GGA-PBE run on Cd4SSeTe2 (P3m1) finished: volume = 32.2 Å³/atom
GFN1-xTB (tight binding) run on ordered Ge0.25Si0.75 (R3m) finished: volume = 22.5 Å³/atom
LDA run on rock-salt GeSe (Fm-3m) finished: volume = 21.1 Å³/atom; vs measured: GeSe (Pnma): volume 22.57 Å³/atom (diffraction)
r²SCAN run on BiZnCa4 (P4mm) finished: volume = 32.5 Å³/atom